First-principles data

cubic Pb [Fm-3m] by PET-OMAD-S (machine-learned potential) → longitudinal sound speed in the polycrystalline material 2.083 km s⁻¹, aggregate shear-wave velocity V_S 0.840 km s⁻¹, Debye characteristic temperature from elastic data 91.08 K; vs measured: longitudinal speed of sound = 2.14 km/s (298 K, isotropic average from elastic moduli), transverse speed of sound = 0.7 km/s (isotropic), Debye temperature = 90 K (bulk value, not surface)
rhombohedral Zn2STe [R3m], +2.25% (0001) biaxial strain, out-of-plane dimension fixed by HSE06@PBE → theoretical minimum vertical band gap 1.103 eV
cubic AlAs, at a pressure of 4 GPa by GFN1-xTB (tight binding) → volume 20.6 Å³/atom; vs measured: AlAs (F-43m) at ambient pressure: volume = 22.67 Å³/atom (diffraction)
cubic Cs2PbCl6 [Fm-3m], (001) biaxial strain, ε = +2.4% by PBEsol → lowest ω_opt(Γ) (< 0 if imaginary) 30.75 cm-1
InTe-II by r2SCAN → electronic DOS in a window of about ±0.2 eV centered on the Fermi energy 0.469 states/eV per atom, mean carrier speed at the Fermi energy 9.663 10⁵ m/s
rock-salt SrTe [Fm-3m] by PBEsol → theoretical E_g 1.55 eV; vs measured: smallest direct gap = 3.6 eV (optical spectroscopy)
tetragonal GePbC2 [P-4m2] by PET-MAD-S 1.6+D3(BJ) (machine-learned potential) (remark: without LO-TO splitting) → highest Γ-point phonon frequency 607 cm-1
cubic SrF2 [Fm-3m], at a pressure of 5 GPa by PBEsol → volume 14.9 Å³/atom; vs measured: SrF2 (Fm-3m) at ambient pressure: volume = 16.26 Å³/atom (diffraction)
trigonal Ga2AlN3 [P3m1], (0001) biaxial strain, ε = +1% by r2SCAN → electron band mass 0.21 m_0
cubic CoNi3Si8 [Pm-3m] by PBE (remark: doubtful) → electronic DOS in a window of about ±0.4 eV centered on the Fermi energy 0.184 states/eV per atom, energy of mixing ΔE_mix (reference states: CoSi2 and NiSi2, both in space group Fm-3m) -31.02 meV atom⁻¹
rhombohedral InGaN2 [R-3m] by revPBE → theoretical minimum vertical band gap 0.807 eV; vs measured: In0.5Ga0.5N (alloy, wurtzite, P63mc): band gap = 1.75 eV (film, 295 K, optical absorption)
cubic In3BP4 [P-43m] by PBE (remark: doubtful) → hole effective mass (harmonic mean over directions) 0.504 m_0
KNa2CuO2 [I4mm], at 12 GPa by LDA (remark: doubtful) → electron band mass 0.86 m_0
tetragonal ZrTiNb2N4 [I-4m2] by PBEsol → bulk modulus K 307 GPa
trigonal CaBe2P2 [P-3m1] by HSE06 → theoretical minimum vertical band gap 2.211 eV
zinc-blende GaP [F-43m] by PBEsol → lattice parameter a 5.438 Å, density 4.159 g/cm^3, avg. NN distance r_NN 2.355 Å, distance from phosphorus to the closest atom in its first coordination shell 2.355 Å, longest center-to-vertex distance in the P coordination polyhedron 2.355 Å; vs measured: a = 5.45 Å (300 K), density = 4.129 g/cm³ (zinc-blende, X-ray density from lattice constant)